Y2NiZnO6 in R-3, no. 148 (in the Y2PdZnO6 lattice) was studied in optB88-vdW, where its theoretical smallest direct gap equals 1.192 eV.

Within HSE, SiSe2 in C2/c, no. 15 is found to have a theoretical smallest direct gap of 1.780 eV.

PdO2F2 in P-1, no. 2 (at 2 gigapascals) was studied in GW (G0W0@r2SCAN), where its theoretical smallest direct gap equals 2.628 eV.

YAuOTe in Cmme (on the lattice of YAuOSe) was studied in HSE, where its theoretical smallest direct gap equals 0.909 eV.

HgPbSe2 in P-4m2 (on the lattice of CdHgSe2) was studied in r2SCAN50, where its theoretical smallest direct gap equals 3.028 eV.

Within DSH, C20H8S2 in P21/c (at 2 GPa) is found to have a theoretical smallest direct gap of 3.244 eV.

GaSF in Amm2, no. 38 was studied in LDA, where its theoretical smallest direct gap equals 2.450 eV.

Within HSE06+D3, H5NCl2 in Imm2, no. 44 (under +1.8% shear between [010] and [001]) is found to have a theoretical smallest direct gap of 6.833 eV, an energy relative to the unstrained cell of 0.035 meV/atom and a shear stress of 0.041 GPa.

Experiment gives CdZn3O4 (alloy, P63mc) a band gap of 2.46 eV (film, near-band-edge luminescence). Within PBEsol+D3, CdZn3O4 in R-3m, no. 166 is found to have a theoretical smallest direct gap of 0.400 eV.

Au5FCl4 in I4/mmm, no. 139 was studied in optB86b-vdW, where its theoretical smallest direct gap equals 1.278 eV.

C2H2N6O4 in P21/c, no. 14 (at 3 gigapascals) was studied in DD-RSH-CAM, where its theoretical smallest direct gap equals 6.849 eV.

PAt3 in R-3, no. 148 (in the AsAt3 lattice) was studied in HSE06+D3(BJ), where its theoretical smallest direct gap equals 2.043 eV.